| crystal | space group | case | method | estimated E_abs (Ce³⁺, lowest 4f→5d) [eV] |
|---|---|---|---|---|
| AlMgGd₂CaSi₃O₁₁N | F222, #22 | site: Gd3 | r2SCAN+U ΔSCF, scaled to measurement | 2.14 |
| Ca₂Sr₂Ba₂RbH₅S₄ | Ccce, #68 | - | PBEsol ΔSCF, scaled to measurement | 2.11 |